crystal, symmetry, system, theory, remark, result, observed
trigonal Si₃Ge₂Sn, "P3m1, No. 156", +1% biaxial strain in the (0001) plane, PET-MAD-S 1.6 (machine-learned potential), -, lowest zone-center optical phonon frequency (negative if imaginary) 58.71 cm^-1, -
rhombohedral TiAl₃O₆, "R3, No. 146", -, DFT (PBEsol), -, DOS near EF (about ±0.2 eV) 0.474 states/eV per atom; spin polarization ratio near the Fermi energy 100 %; maximum atom-resolved spin moment 0.664 Bohr magnetons, -
hexagonal Tl₂SbCl, "P6̄m2, No. 187", -, DFT (PBE), doubtful: it includes the strain energy of another functional's geometry, heat of formation -0.21 eV atom⁻¹, -
orthorhombic LiBiSeTe, "Pmn2₁, No. 31", "+3% uniaxial strain along [001], other dimensions held", GLLB-SC, -, directionally averaged hole effective mass (harmonic mean) 0.816 m0, -
Ag2Cu3Al3, C2/m, at 4 GPa, PET-OMat-S (machine-learned potential), -, volume per atom 14.1 Å³ per atom, -
TaNbAsP, Pmm2, +1.5% biaxial strain in the (001) plane, DFT (PBE), -, volume per atom 17.1 Å³ per atom, -
orthorhombic In₂AlAs₃, "Imm2, No. 44", -, DFT (PBEsol), -, volume per atom 26.2 Å³ per atom, -
rhombohedral ordered Ga₀.₅Al₀.₅Sb, "R3m, No. 160", -, DFT (PBEsol), -, c33 103.5 GPa; c44 26.36 GPa; VRH Poisson's ratio 0.262; HV (empirical estimate) 4.504 GPa; isotropic aggregate VP 4.357 km/s; shear sound speed (polycrystalline) 2.473 km/s, "Ga0.5Al0.5Sb (alloy, F-43m): Knoop hardness 335 kgf/mm² (polycrystal)"
W₃S₄Se₂, -, "free-standing 2D crystal, +1.2% biaxial strain in its plane", WC, -, calculated band-gap energy 1.43 eV, -
V10Pb3Si3, P-62m, -, DFT (PBEsol), -, DOS near EF (about ±0.4 eV) 0.870 states/eV per atom, -
t-HfO₂, -, -, optB88-vdW, without LO-TO splitting, highest phonon wavenumber at q = 0 (without LO–TO splitting) 648 cm^-1, "HfO2 (monoclinic, P21/c): highest zone-centre phonon 774 cm⁻¹ (highest Raman-active mode, Raman spectroscopy)"
trigonal W₂ReO₉, "P3̄m1, No. 164", -, PET-MAD-S 1.6 (machine-learned potential), -, volume per atom 13.5 Å³ per atom, -
monoclinic NbGaBi, "Cc, No. 9", -, DFT (PBE), -, heat of formation 0.00 eV atom⁻¹, -
rhombohedral ordered In₀.₅Ga₀.₅Se, "R3m, No. 160", +1% biaxial strain in the (0001) plane, PBEsol+D3, doubtful: the gap is so narrow that the bands may be crossed or inverted, calculated band-gap energy 0.11 eV, -
19H-SiC, P3m1, -, MACE-MPA-0 (machine-learned potential), -, volume per atom 10.6 Å³ per atom, volume 10.34 Å³/atom (diffraction)
tetragonal BaTiO₃, "P4mm, No. 99", "+1.5% biaxial strain in the (001) plane, other dimensions held", DFT (PBE), -, E(ε) − E(0) 6.120 meV/atom; average in-plane stress (tensile positive) 4.969 GPa, -
trigonal ordered In₀.₂₅Ga₀.₇₅Se₀.₇₅S₀.₂₅, "P3m1, No. 156", +1% biaxial strain in the (0001) plane, HSE06@PBE, -, calculated band-gap energy 1.16 eV, -
HfTe3, -, sheet, DFT (PBEsol), "doubtful: the k-mesh, or the interpolation on it, may be too coarse", work function φ 5.10 eV, -
trigonal ordered Mg₀.₅Zn₀.₅O, "P3m1, No. 156", +2% biaxial strain in the (0001) plane, HSE06@PBE, -, calculated band-gap energy 3.42 eV, "Mg0.5Zn0.5O (alloy): band gap 4.5 eV (film, metastable solid solution)"
Ge3Si5, P3m1, -, Tersoff (force field), -, volume per atom 21.0 Å³ per atom, -
hexagonal ordered FeS₀.₅Se₀.₅, "P6̄m2, No. 187", at 2 GPa, DFT (PBEsol), -, lattice parameter a 3.351 Å; unit cell dimension c 5.158 Å; calculated density 7.373 g/cm³; mean NN distance 2.297 Å; shortest S nearest-neighbour distance 2.268 Å; distance from S to its farthest first-shell neighbor 2.268 Å, -
MnFePt2Ni4, C2/m, -, DFT (PBE), -, volume per atom 12.7 Å³ per atom, -
Ni3Bi4, C2/m, +3% biaxial strain in the (001) plane, DFT (PBE), -, lattice parameter a 13.41 Å; unit-cell parameter b 4.311 Å; unit cell dimension c 5.551 Å; calculated density 10.89 g/cm³; mean NN distance 2.752 Å; shortest Bi nearest-neighbour distance 2.742 Å, -
tetragonal Pt₂Co₃Ni₃, "P4mm, No. 99", -, SevenNet-l3i5 (machine-learned potential), -, heat of formation -0.09 eV atom⁻¹, -